Simulation summary

Task: estimate the HSE06 with spin-orbit coupling, on the junction's k-mesh result for SiS2 in P4_2/mnm (donors: 5, acceptors: 5, bias: 0.3, permittivity: 11.7).
Answer: calculated Eg of the junction material (with SOC) 0.84 eV

Q: What does r2SCAN+rVV10 give for Pd5AlI2 in I4/mmm?
A: The total magnetic moment per atom is 0.00 μB/atom.

Task: estimate the r2SCAN+U with the gap of HSE06, with independent particles result for CaNi3(CO3)4 in R32.
Answer: film k at 193 nm 0.32 and refractive index n of the film at 193 nm 2.05

Task: estimate the r²SCAN result for ScNb2O6 in P2_1/c.
Answer: ΔR between polarizations at 633 nm 8 points and redness minus yellowness (a* − b*) 5.5

Q: What does r²SCAN give for M'-type YTaO4?
A: The rigidity modulus is 76 GPa and the E is 197 GPa.
As measured, YTaO4 (P2/c) has a Young's modulus of 182 GPa (film, nanoindentation).

Q: What does r2SCAN+rVV10 give for the (110) surface of MgHg4Se5 in I-4 (remark: perhaps lowered by a distortion)?
A: The γ_surf is 0.36 J/m2.

Task: estimate the Boltzmann equation in r2SCAN result for ordered ZnSe0.8S0.2 in R3m.
Answer: off-diagonal share of the lattice thermal conductivity at 300 K from r2SCAN Boltzmann transport 1.21 %, κL,max/κL,min at 300 K (r2SCAN, BTE) 1.17, smallest eigenvalue of the κL tensor at 300 K (r2SCAN-BTE) 13.28 W m⁻¹ K⁻¹, mean relative phonon linewidth at 300 K (BTE, r2SCAN) 1.31 % and BTE-calculated mean phonon thermal conductivity κph at 300 K using the r²SCAN functional 14.81 W m⁻¹ K⁻¹

Q: What does r2SCAN+rVV10 give for a TlSn2Te3(103) slab in Immm?
A: The γ_surf is 0.33 J/m2.

Task: estimate the r2SCANh result for wallisite (TlPbCuAs2S5).
Answer: total magnetic moment per atom 0.00 μB/atom

Task: estimate the r2SCAN+rVV10 result for PdSn4 in Ccce.
Answer: total magnetic moment per atom 0.00 μB/atom

Task: estimate the LDA result for CoRu3 in P6_3/mmc.
Answer: formation energy from the elements 0.04 eV atom⁻¹

Q: What does r2SCAN+rVV10 give for CdBiP in C2?
A: The total magnetic moment per atom is 0.00 μB/atom.

Task: estimate the r2SCAN with independent particles and HSE06's gap result for AsIO5 in Cc (gap: HSE06, wavelength: 589, thickness: 500).
Answer: spread in the absorption edge across light polarizations 0.25 eV, α at λ = 589 nm 0.00 per μm, theoretical maximum solar cell efficiency for a film 500 nm thick 0.0 %, electronic contribution to the relative permittivity at the independent-particle level 3.84 and Abbe number 19.9

Q: What does r²SCAN give for Zr4WN4 in I4/m?
A: The formation energy from the elements is -1.53 eV atom⁻¹.

Q: What does r²SCAN give for the (111) surface of MnCoAl2 in I4/mmm?
A: The work function is 4.25 eV.

Task: estimate the r2SCAN+rVV10 result for the (110) surface of tetragonal TlSe in I4/mcm.
Answer: γ_surf 0.33 J/m2